Calculated properties

Within r²SCAN+D3(BJ), an isolated sheet of rhombohedral Sn3Se5S (No. 146) (2 layers) (remark: doubtful) is found to have an electron affinity (EA) of 5.35 eV.
Within r²SCAN, a (100)-oriented monoclinic In3Sc2YN6 surface (No. 12) (13.9 Å film) is found to have an average nearest-neighbor distance ⟨dNN⟩ of 2.278 Å, an extent of the slab's atomic coordinates along the surface normal of 11.77 Å and a minimum nearest-neighbour distance of 2.204 Å.
Experiment gives Li3Sb (Fm-3m) a smallest direct gap of 3.1 eV (film, optical). Within HSE06@PBE, a (110)-oriented cubic Li3Sb surface (11.5 Å film) is found to have a calculated minimum direct band gap of 1.397 eV.
A (110) thin film of RuHf (about 9 Å thick) was studied in vdW-DF-cx, where its near-Fermi-level density of states (DOS, window half-width ≈ 0.2 eV) equals 0.615 states/eV per atom.
Within r²SCAN, hexagonal Pb3Pt2FeTh3 (No. 174) is found to have a crystallographic density Dx of 13.76 g cm⁻³, an average nearest-neighbor distance ⟨dNN⟩ of 2.916 Å, a unit-cell parameter a of 7.619 Å, a c-axis length of 4.234 Å, a mean interatomic distance between platinum and its 9 nearest neighbouring atoms of 3.034 Å and a mean interatomic distance between iron and its 9 nearest neighbouring atoms of 2.987 Å.
Within r²SCAN, neutral antisite Se on the As sublattice (SeAs) (6-fold site) in a sheet of As2Se3 (30-atom cell, As-rich) (remark: doubtful: it includes the strain energy of another functional's geometry) is found to have a formation energy of 1.49 eV.
Within r²SCAN+rVV10, Cl substituting for S (site 1 of 2) in 3R-NbS2 (R3m) (12.5% Cl) is found to have a near-Fermi-level density of states (DOS, window half-width ≈ 0.4 eV) of 0.475 states/eV per atom.
Mg4SnPbO8 (F-43m) was studied in HSE06, where its calculated bandgap energy equals 2.41 eV.
A (100) thin film of MgF2 (about 9 Å thick, with Cl for the outermost F) was studied in PBE, where its average nearest-neighbor distance ⟨dNN⟩ equals 2.064 Å, its vertical distance between the top and bottom atoms equals 10.06 Å and its nearest-neighbor distance between a substituted site and the rest of the film equals 2.332 Å.
trigonal Cd3MgO4 (No. 156) was studied in AM05 (remark: doubtful: the gap is so narrow that the bands may be inverted), where its electron effective mass m* equals 0.08 m_0.
Within PBEsol, Pb substituting for Ga in wurtzite GaAs (P63mc) (1 in 24) is found to have a unit-cell parameter a of 4.018 Å, a c-axis length of 6.608 Å, a doped-site bond distance d_avg, averaged over the 4 nearest neighbours of 2.715 Å and a volume change per atom of 2.142 %.
monoclinic Na5Cl3Br2 (No. 12) was studied in PBEsol, where its bulk modulus B0 equals 25 GPa.